Computed values

* monoclinic Ga4 Nb1 Zr1 (space group No. 12), (1 1 -1) surface, sites: 2: RPA, on RPBE's structures adsorption energy of CO in the random phase approximation -1.31 eV
* rhombohedral Ir8 Na9 O24 (space group No. 148): DFT-r2SCAN volumetric mass density 6.95 g/cm^3, signed distance to the hull of all other phases (positive above) 28 meV per atom, energy of cohesion 4.49 eV atom⁻¹, DOS at the Fermi level 0.28 per eV per atom
* trigonal Li1 P1 S2 Tm2 (space group No. 164), (01-12) surface, against: TiO2: G0W0 from r²SCAN, with the vacuum from r²SCAN (remark: 4f levels left out) quasiparticle ionisation energy (IE) from G_0W_0 5.33 eV, EA (G0W0) 3.70 eV
* tetragonal In1 S4 Sc8 (space group No. 87), (1 0 0) surface: the study of a molecule's splitting in DFT (r²SCAN, on a path from the gas that only a learned potential relaxed) (remark: on (100)) H2 dissociation barrier starting from the gas-phase molecule at the r2SCAN level 0 eV
* LiBO2 (space group I-42d): DFT-HSE06 calculated smallest direct band-gap energy E_g,dir 9.29 eV [lab value: LiBO2 (P21/c): optical gap 7.56 eV (vacuum-UV transmission cutoff)]
* trigonal F3 Nb10 S18 (space group No. 156): r²SCAN+rVV10 (remark: the magnetic order is undecided) magnetic moment 0.03 Bohr magnetons per atom
* YIn2(PO4)3 (space group Imma): DFT-r2SCAN formation energy -2.57 eV atom⁻¹
* Ta2Sb (space group P4/nmm): r²SCAN+rVV10 volume 20.9 Å³/atom
* wurtzite AlAs: r²SCAN+rVV10 electron effective mass m* 0.32 m_e [lab value: AlAs (zinc blende, F-43m): electron mass 0.71 m_e (density-of-states)]
* cubic Ca7 Hg1 O8 (space group No. 225): DFT-HSE06 calculated bandgap 3.36 eV
* orthorhombic O4 Sn1 Sr2 (space group No. 55): r²SCAN+rVV10 calculated bandgap 3.09 eV [lab value: O4 Sn1 Sr2 (Cmce): optical gap 4.6 eV (roughly, at an unstated temperature, by optical absorption)]
* hexagonal As2 Mo2 S2 Sc1 (space group No. 194), no spin: DFT-r2SCAN volumetric mass density 5.86 g/cm^3, energy of cohesion 4.65 eV atom⁻¹, DOS at the Fermi level 0.372 per eV per atom
* tetragonal Hf1 Ni3 (space group No. 139): DFT-r2SCAN formation energy -0.46 eV atom⁻¹ [lab value: Hf1 Ni3 (P63/mmc): formation enthalpy -200 kJ/mol, or -0.52 eV per atom]
* trigonal Al2 Te3 (space group No. 144): DFT-HSE06 magnetic moment 0.00 Bohr magnetons per atom
* tetragonal C4 Hf4 N1 W1 (space group No. 87): r²SCAN+rVV10 volume 11.8 Å³/atom
* rocksaline MgWN2: DFT-HSE06 calculated bandgap 1.56 eV